Simulation summary

With DFT-PBEsol, we obtain for K2NiF4-type TiSr2O4 (under 2 GPa pressure) a length of lattice vector a of 3.861 Å, a c-axis lattice parameter of 12.46 Å, a D_calc of 5.132 g/cc, a nearest-neighbor distance averaged over all atoms of 2.090 Å, a d_min(O–first shell) of 1.931 Å and a longest O–X distance (X = first-shell neighbor) of 1.982 Å. When TiSr2O4 (I4/mmm) at ambient pressure is measured, a = 3.884, c = 12.589 Å (295 K, powder XRD) and the density is 4.7 g/cm³. Calculations on AlBN2 (P-4m2) (-1% biaxial strain in the (110) plane) with DFT-PBEsol yield a length of lattice vector a of 2.795 Å, a c-axis lattice parameter of 4.087 Å, a D_calc of 3.423 g/cc, a nearest-neighbor distance averaged over all atoms of 1.687 Å, a d_min(Al–first shell) of 1.835 Å and a longest Al–X distance (X = first-shell neighbor) of 1.835 Å. With DFT-PBEsol, we obtain for AlSrSiH (P3m1) (-1.5% isotropic strain within the (0001) plane) a length of lattice vector a of 4.141 Å, a c-axis lattice parameter of 4.849 Å, a D_calc of 3.314 g/cc, a nearest-neighbor distance averaged over all atoms of 2.097 Å, a d_min(Al–first shell) of 1.759 Å and a longest Al–X distance (X = first-shell neighbor) of 1.759 Å. Experiment gives unstrained AlSrSiH (P3m1) a = 4.214, c = 4.952 Å (powder). With DFT-r2SCAN, we obtain for the calcium zinc antimonide CaZn2Sb2 (P-3m1) (under 3 GPa pressure) a length of lattice vector a of 4.373 Å, a c-axis lattice parameter of 7.308 Å, a D_calc of 5.684 g/cc, a nearest-neighbor distance averaged over all atoms of 2.755 Å, a d_min(Ca–first shell) of 3.141 Å and a longest Ca–X distance (X = first-shell neighbor) of 3.141 Å. Experiment gives CaZn2Sb2 (P-3m1) at ambient pressure a = 4.441, c = 7.464 Å (diffraction). Calculations on the cesium oxide CsO (Immm) with DFT-r2SCAN yield a length of lattice vector a of 4.331 Å, a cell parameter along the b axis of 6.459 Å, a c-axis lattice parameter of 7.558 Å, a D_calc of 4.677 g/cc, a nearest-neighbor distance averaged over all atoms of 2.232 Å and a d_min(O–first shell) of 1.511 Å. In experiments on it, a = 4.322, b = 6.43, c = 7.517 Å (diffraction, on the paper's own axes) and the density is 4.74 g/cm³ (powder, X-ray density). With DFT-PBEsol, we obtain for Zn2STe (R3m) a length of lattice vector a of 4.044 Å, a c-axis lattice parameter of 19.85 Å, a D_calc of 5.146 g/cc, a nearest-neighbor distance averaged over all atoms of 2.397 Å, a d_min(S–first shell) of 2.305 Å and a longest S–X distance (X = first-shell neighbor) of 2.420 Å. With DFT-PBEsol, we obtain for 1T-LiTiS2 (P-3m1) (+0.8% biaxial strain in the (11-20) plane) a length of lattice vector a of 3.400 Å, a c-axis lattice parameter of 6.205 Å, a D_calc of 3.196 g/cc, a nearest-neighbor distance averaged over all atoms of 2.470 Å, a d_min(Li–first shell) of 2.548 Å and a longest Li–X distance (X = first-shell neighbor) of 2.555 Å. When unstrained LiTiS2 (P-3m1) is measured, a = 3.455, c = 6.195 Å. With DFT-PBEsol, we obtain for the aluminum nitride AlN (F-43m) a length of lattice vector a of 4.380 Å, a D_calc of 3.240 g/cc, a nearest-neighbor distance averaged over all atoms of 1.897 Å and a mean separation ⟨d⟩ between aluminum and its 4 closest neighbors of 1.897 Å. As measured, it has a = 4.38 Å (zincblende, metastable polytype). As measured, AlN (hexagonal, P63mc) has a density of 3.255 g/cm³ (298 K).